DFT results

formula	space group	case	functional	remark	result	measured
Cu₅Si	No. 189	-	r²SCAN	-	crystallographic density Dx 8.34 g/cm3; formation energy with respect to competing phases 14 meV/atom; atomisation energy per atom 4.07 eV per atom; DOS at the Fermi level 0.31 per eV per atom	Cu5Si (γ, β-Mn type, P4132): density = 7.94 g/cm³
MgB₂O₄	No. 60	-	r²SCAN	-	volume 9.7 Å³ per atom	-
ZnTi₃O	No. 127	-	r²SCAN	-	bulk modulus 153 GPa	-
elpasolite InNaCs₂Cl₆	-	-	r²SCAN	-	formation energy -1.98 eV per atom	-
MnWO4	P2/c	-	Slack's formula on r2SCAN+U's elastic constants	-	lattice thermal conductivity at 300 K from the Slack model 3.7 W/(m K)	-
MgCeSbN	No. 129	-	HSE06	-	theoretical smallest valence-to-conduction band separation at the same k-point 0.82 eV	-
ZrTe₄	No. 124	-	r2SCAN+rVV10	-	crystallographic density Dx 6.34 g/cm3; formation energy with respect to competing phases 19 meV/atom; atomisation energy per atom 3.86 eV per atom; DOS at the Fermi level 0.24 per eV per atom	-
GeAs₂	No. 55	-	r2SCAN+rVV10	-	formation energy -0.06 eV per atom	-
perovskite LuLaO₃	-	-	r²SCAN	-	theoretical smallest valence-to-conduction band separation at the same k-point 4.65 eV	optical gap = 5.6 eV (perovskite)
ZrK₂O₃	No. 62	-	r²SCAN	-	volume 17.8 Å³ per atom	volume = 18.20 Å³/atom (diffraction)
CuInGeSe4	I-4	-	r²SCAN	-	volume 25.7 Å³ per atom	-
Mg2Pd5Sn	Pbam	(031) surface	r²SCAN	-	surface energy per unit area 1.41 J/m^2	-
Li₂SO₄	No. 14	-	HSE06	-	theoretical band-gap energy 7.90 eV	-
SnNi₂Mg	No. 225	-	r²SCAN	-	volume 14.2 Å³ per atom	volume = 14.17 Å³/atom (diffraction)
GaMgH₅	No. 62	-	r2SCAN+rVV10	-	bulk modulus 19 GPa	-
La₂SiO₅	No. 14	-	r2SCAN0	-	theoretical smallest valence-to-conduction band separation at the same k-point 7.35 eV; crystallographic density Dx 5.52 g/cm3; formation energy with respect to competing phases -39 meV/atom	-
GaZr₄Ge₇	No. 119	-	r2SCAN, with independent particles	-	k (film, λ = 193 nm) 2.83; refractive index n of the film at 193 nm 1.46; thickness giving an optical density (OD) of 3 at a wavelength of 193 nm 38 nm	-
InCo₂Nd	No. 51	-	r²SCAN	4f moments left out; the magnetic order is undecided	largest local moment 2.02 μ_B; Js 0.55 T; magnitude of the spin polarisation of the Fermi-level density of states 16 %; energy gain of the FM state over the most stable alternative spin configuration 0.0 meV per magnetic atom	-
CuNi₄La₂B₄	No. 12	-	r²SCAN	-	crystallographic density Dx 7.29 g/cm3; formation energy with respect to competing phases 5 meV/atom; atomisation energy per atom 5.45 eV per atom; DOS at the Fermi level 0.46 per eV per atom	-
Ba₃LiN	No. 12	no spin	r²SCAN	-	theoretical band-gap energy 0.00 eV	-
Zr₅N₂	No. 15	(111) face	r²SCAN	-	surface energy per unit area 2.07 J/m^2	-
half-Heusler SnNiTi	No. 216	-	r²SCAN	-	r2SCAN phonon thermal conductivity in the a direction at 300 K from Boltzmann transport theory 17.69 W/(m K); component of the lattice thermal conductivity tensor along b at 300 K (DFT-r2SCAN, BTE) 17.69 W/(m K); κph ∥ c (300 K, BTE, r2SCAN) 17.69 W/(m K); MFP below which phonons contribute 50% of κ_lat at 300 K (r²SCAN, BTE) 102.9 nm; r2SCAN-BTE orientationally averaged lattice thermal conductivity at 300 K in the isotopically pure limit 18.69 W/(m K); four-phonon (4ph) share of scattering among the phonons responsible for heat transport at 300 K from the Peierls–Boltzmann equation in r2SCAN 3.2 %	thermal conductivity = 9 W/(m K) (half-Heusler, polycrystal, 298 K, approximate, total)
KRbP₃	No. 69	-	r²SCAN	-	formation energy -0.57 eV per atom	-
Au2SnO3	P212121	-	HSE06	-	formation energy -0.41 eV per atom	-
AlLa₃O₆	No. 148	(112̄3) face	r²SCAN	-	surface energy per unit area 0.83 J/m^2	-
Ca₂Ge₂As₃P	No. 5	(001) face	r²SCAN	perhaps lowered by a distortion	surface energy per unit area 0.60 J/m^2	-
Sc₆O₅	No. 12	(201̄) face	r²SCAN	-	surface energy per unit area 1.34 J/m^2	-
Au₄PdBa₈	No. 166	-	r²SCAN	-	formation energy -0.59 eV per atom	-
CoAl3O6	R3	-	r2SCAN+U+rVV10	-	theoretical band-gap energy 3.37 eV	-
AlLaBaO₄	No. 19	-	r2SCAN, on the structure from HSE06	-	high-frequency dielectric constant calculated with r2SCAN 3.84	-
BiNiO(AsO4)	P-1	-	r2SCAN+U	-	largest local moment 1.71 μ_B; Js 0.00 T; energy gain of the FM state over the most stable alternative spin configuration -4 meV per magnetic atom	-
α-GaTe	-	-	a photodiode's simulation (drift-diffusion, with HSE06's gap and carriers and r2SCAN+rVV10's spectrum)	for evenly absorbed light, since the calculation absorbs none	photodiode cut-off frequency 22.19 GHz; saturation current density J_sat 8464.8 A/cm²	-